DFT results

1. cubic Eu1 O6 Sb1 Sr2 (Fm3̄m): DFT-r2SCAN (remark: the magnetic order is undecided) net moment 0.60 μB per atom
2. tetragonal Br1 Na1 Sb1 Sc1 (P4/mmm), spin-restricted: DFT-r2SCAN energy of formation -1.43 eV per atom
3. Li2AgPS4 (I-42m): DFT-r2SCAN energy of formation -0.81 eV per atom
4. orthorhombic Ni2 Si1 Sr1 (Pmmn): DFT-PBE net moment 0.00 μB per atom
5. FeOBr (Pca21): r2SCAN+U net moment 0.00 μB per atom
6. cubic Cs2 I6 Na1 Rh1 (Fm3̄m): r2SCAN+rVV10 energy of formation -1.11 eV per atom
7. monoclinic Cr1 Li2 O8 Ti3 (P2₁/c): r2SCAN+U density 3.81 g/cm³, energy above competing phases -2 meV/atom
8. Rb3MgH5 (I4/mcm): r2SCAN+rVV10 volume 20.6 Å³ per atom [measured: Rb3MgH5 (P4/ncc): volume 22.23 Å³/atom (diffraction)]
9. orthorhombic Ca1 Rh3 Si2 (Imma): DFT-r2SCAN energy of formation -0.99 eV per atom
10. tetragonal Ce1 P2 Pd2 (I4/mmm): DFT-r2SCAN volume 17.2 Å³ per atom
11. Ca2RuO3I (Cmcm), double counting: following, kelvin: 600: PBEsol+DMFT at 600 K magnetic ions' share of the states at the poorer edge of that gap 0.0 %
12. monoclinic Mn3 O6 Sr1 (C2): DFT-r2SCAN density 4.36 g/cm³, cohesive energy 5.18 eV/atom
13. HgAlCrF5 (C2/c): r2SCAN+U energy of formation -2.90 eV per atom
14. tetragonal Mg1 Sn1 Ti1 (P4/nmm): DFT-r2SCAN net moment 0.00 μB per atom
15. monoclinic Ba1 Ca1 P6 (Cm): DFT-HSE06 calculated band gap 0.32 eV
16. tetragonal Nd2 Se4 Sr1 (I4̄2d): r2SCAN+rVV10 volume 26.0 Å³ per atom
17. rhombohedral Cr1 Mn2 O6 Ta1 (R3): PBE+U volume 11.7 Å³ per atom
18. tetragonal Al5 Co1 V1 (P4/mmm): DFT-r2SCAN density 3.93 g/cm³, energy above competing phases 68 meV/atom, cohesive energy 4.22 eV/atom, states at Fermi level 0.43 per eV per atom
19. trigonal S3 Se1 Ti2 (P3̄m1): r2SCAN+rVV10 density 3.75 g/cm³, energy above competing phases 4 meV/atom, cohesive energy 5.09 eV/atom
20. In6WO12 (R-3): DFT-PBE net moment 0.00 μB per atom
21. orthorhombic Cd2 O4 Pt1 (Pbam): DFT-HSE06 calculated band gap 2.03 eV
22. hexagonal P2 S1 Ti1 V2 (P6₃/mmc): DFT-r2SCAN net moment 0.00 μB per atom
23. orthorhombic Ba1 Br2 O6 (Fdd2): DFT-r2SCAN net moment 0.00 μB per atom
24. Ni2In-type BaF₂: DFT-r2SCAN volume 16.8 Å³ per atom [measured: BaF2 (Fm-3m): volume 19.86 Å³/atom (diffraction)]
25. trigonal S2 Te1 Tm2 (P3̄m1): DFT-r2SCAN (remark: 4f moments left out) net moment 0.00 μB per atom
26. hexagonal F5 Mn1 Tl3 (P6₃/mcm): r2SCAN+U density 7.89 g/cm³, energy above competing phases 112 meV/atom
27. hexagonal Ba1 Mn2 O6 Pb1 (P6₃/mmc): DFT-PBE volume 12.6 Å³ per atom
28. hexagonal Gd1 Pb1 Pt2 (P6₃/mmc): DFT-PBE net moment 0.00 μB per atom
29. RbInSe2 (I4/mcm), gap: HSE06, wavelength: 589, thickness: 500: r2SCAN+rVV10 with independent particles and HSE06's gap, at long wavelengths long-wave refractive index by independent particles 2.32, long-wave birefringence by independent particles 0.207
30. monoclinic As3 Ba2 Bi1 Zn4 (P2₁/m): DFT-HSE06 calculated band gap 0.30 eV
31. monoclinic As1 Te1 Th1 (P2₁/c): DFT-PBE volume 27.8 Å³ per atom
32. triclinic Br1 I1 Pt1 (P1̄): r2SCAN+rVV10 net moment 0.00 μB per atom